First-principles data

With GGA-PBE, we obtain for Ta$_4$AlC$_3$ (space group P6$_3$/mmc) ((0001) biaxial strain, ε = +1.2%) a near-Fermi-level density of states (DOS, window half-width ≈ 0.4 eV) of 0.300 states/eV per atom.
Calculations on YCoGa$_5$ (space group P4/mmm) with GGA-PBEsol yield a near-Fermi-level density of states (DOS, window half-width ≈ 0.2 eV) of 0.300 states/eV per atom.
With GGA-PBEsol, we obtain for Cd4GeSiO8 (space group P3m1) a compression modulus of 108 GPa.
Calculations on Au$_4$ZrS$_4$ (space group I-42m) with MACE-MPA-0 (machine-learned potential) yield an E$_f$ of -0.3 eV/atom.
With MACE-MPA-0 (machine-learned potential), we obtain for ScZrGa$_2$ (space group Pmmm) ((001) biaxial strain, ε = -2%) an energy relative to the unstrained structure of 7.744 meV per atom and an average in-plane stress (tensile positive) of -3.209 GPa.
Calculations on Pb$_2$AlBiO$_6$ (space group Fm-3m) (P = 8 GPa) with revPBE yield a theoretical E$_g$ (direct) of 0.382 eV.
Calculations on WMo$_3$N$_4$ (space group C2/m) ((100) biaxial strain, ε = -1.2%) with PET-MAD-S 1.6 (machine-learned potential) yield an atomic volume of 10 Å³ per atom.
Calculations on AlAs (ε_[001] = +3%, uniaxial) with GGA-PBE yield an atomic volume of 24 Å³ per atom. Experimentally, unstrained AlAs (F-43m) has a volume of 22.67 Å³/atom (diffraction).
With GGA-PBE, we obtain for BaSrZr2O6 (space group Pmm2) (remark: without LO-TO splitting) a highest Γ-point phonon frequency of 724 cm^-1.
With MACE-MPA-0+D3(BJ) (machine-learned potential), we obtain for SnHfSi$_2$O$_8$ (space group P3m1) (remark: without LO-TO splitting) a highest Γ-point phonon frequency of 1097 cm^-1.
Calculations on TiWN$_2$ (space group P-6m2) (P = 4 GPa) with rSCAN yield an average band velocity magnitude at E$_F$ of 2.304 10⁵ m/s.
Calculations on CdMn$_2$ZnTe$_4$ (space group R3m) (ε_[11-20] = +1.6%, uniaxial) with GGA-PBE yield an avg. transverse strain ε$_T$ of -0.538 %.
With r2SCAN meta-GGA, we obtain for SnPbZrTiO$_6$ (space group Imm2) ((001) biaxial strain, ε = +2.4%) a lattice parameter along the a axis of 5.753 Å, a b-axis length of 5.815 Å, a lattice parameter c of 8.245 Å, a mass density of 6.755 g cm⁻³, an average nearest-neighbor distance ⟨d$_{NN}$⟩ of 2.047 Å and a minimum first-shell distance around O of 1.797 Å.
Calculations on Cs$_2$InAlH$_6$ (space group Fm-3m) with SevenNet-l3i5 (machine-learned potential) yield an E$_f$ of -0.1 eV/atom.
With r2SCAN meta-GGA, we obtain for W2NbAl9 (space group P-1) a theoretical E$_g$ of 0.0 eV.
With PW91, we obtain for zinc-blende GaP (space group F-43m) (-2% biaxial strain in the (110) plane) an atomic volume of 21 Å³ per atom. Measurements on unstrained GaP (F-43m) find a volume of 20.24 Å³/atom (diffraction).
With GGA-PBEsol, we obtain for BaZnF$_4$ (space group Cmc2$_1$) (ε_[100] = -0.5%, uniaxial) (remark: without LO-TO splitting) a highest Γ-point phonon frequency of 463 cm^-1.
Calculations on CuV$_2$As$_2$O$_{10}$ (space group P2$_1$/c) with PBE+U yield a highest spin moment of any atom of 1.060 μ_B.
With GGA-PBEsol, we obtain for a sheet of GeSe (uniaxial Δa/a$_0$ = +4.8% at fixed transverse dimensions, with a the shortest lattice vector) a min. optical phonon freq. at Γ (imag. as negative) of 18.50 cm^-1.
Calculations on MgPb (space group Pmma) (+1.5% biaxial strain in the (001) plane) with GGA-PBE yield an average band velocity magnitude at E$_F$ of 11.01 10⁵ m/s and an average in-plane stress (tensile positive) of 0.781 GPa.
With GGA-PBE, we obtain for PtNiSi$_2$ (space group Pmn2$_1$) (-3% biaxial strain in (001), no Poisson relaxation) an average nearest-neighbor distance ⟨d$_{NN}$⟩ of 2.330 Å, a minimum first-shell distance around Pt of 2.327 Å and a maximum first-shell Pt–neighbour separation r$_{max}$ of 2.787 Å.
With GGA-PBE, we obtain for TiNiSi4 (space group F222) an atomic volume of 13 Å³ per atom.
Calculations on GeFe$_2$O$_4$ (space group Fd-3m) (AFM stacking of FM (001) layers) with GGA-PBEsol yield an atomic volume of 10 Å³ per atom. Experimentally, GeFe2O4 (Fd-3m) has a volume of 10.63 Å³/atom (diffraction).
Calculations on Mn$_2$NiHgAl$_4$ (space group Pmmm) (same cell size and shape as Mn$_2$NiZnAl$_4$) with DFT-LDA yield a net spin moment of 0.5 Bohr magnetons per atom.